When Ge3NiTi4 (#140) is calculated with DFT-r2SCAN (remark: doubtful), the shear modulus (Hill average) is 58.39 GPa, the Young's modulus (Hill average) is 154.2 GPa, the elastic constant C11 is 247.5 GPa, the elastic constant C12 is 103.3 GPa, the elastic constant C13 is 76.77 GPa and the elastic constant C33 is 277.0 GPa.
When Mo2S3Se3Ti (#8) is calculated with rMS-RPBEl (remark: doubtful: it includes the strain energy of another functional's geometry), the formation energy is -0.73 eV per atom.
When a Mn atom occupying a Si lattice site in Cu2HgS4Si (#31) (1 out of 4) is calculated with DFT-HSE06, the theoretical widest gap near the Fermi level is 1.091 eV.
When a Br atom occupying a Se lattice site (site 3 of 3) in ordered GaSe0.75S0.25 (#26) (1 out of 12) is calculated with PBEsol+D3(BJ) (remark: doubtful: it includes the strain energy of another functional's geometry), the substitution energy is 0.67 eV.
We ran vdW-DF-cx on neutral B at an interstitial site in Hf2IrO8W (#65) (24-atom host supercell, chemical potentials taken from the elemental phases) (remark: doubtful: it includes the strain energy of another functional's geometry) and found that its formation energy is 0.34 eV.
We ran DFT-HSE06 on Mn4Nb5Ru(110) surface (#123) (t_film = 8.6 Å) and found that its theoretical band gap is 0.00 eV.
We ran DFT-r2SCAN on AgAuIn2Ni (#156) and found that its density of states within about 0.4 eV of the Fermi level is 0.462 states/eV per atom.
We ran rVV10 on CeIn8Pd2 (#12) and found that its density of states within about 0.4 eV of the Fermi level is 1.373 states/eV per atom.
We ran MS0 on Ni2Y3Zn(101) surface (#123) (t_film = 12.9 Å) and found that its density of states within about 0.2 eV of the Fermi level is 0.694 states/eV per atom.
When In2Se5 (I4/m) is calculated with DFT-r2SCAN, the formation energy is -0.44 eV per atom.
We ran rVV10 on a Sb atom occupying a Se lattice site (next to 2 Ta and 1 Zr) in Se6TaZr2 (#2) (1 out of 24) and found that its density of states within about 0.4 eV of the Fermi level is 0.350 states/eV per atom.
When Cs2F6Ti(110) surface (#225) (t_film = 6.4 Å) is calculated with r2SCAN+D3(BJ)-ATM+SOC, the ionization energy is 8.62 eV.
We ran r2SCAN+rVV10 on O2Ru (#136) and found that its volume is 10.3 Å³ per atom. Measurements on it find a volume of 10.46 Å³/atom (diffraction).
When a (100) film of Ba2Cu2O3 (~13 Å thick, indexed on the ordered crystal's axes, outermost Ba replaced by Sr) is calculated with SG4, the electron affinity is 2.16 eV.
We ran HSE06+D3(BJ) on a Ca atom occupying a Cu lattice site in CuO3Si (#51) (1 out of 8) (remark: not the ground state; doubtful) and found that its theoretical widest gap near the Fermi level is 3.900 eV. As measured, undoped CuO3Si (dehydrated dioptase, R-3) has a band gap of 3.52 eV (powder, 300 K, UV-VIS reflectance).
When the (111) surface of L12 Pt3Sn (Pm-3m) (4.6 Å film) is calculated with DFT-PBEsol, the surface energy is 1.50 J/m².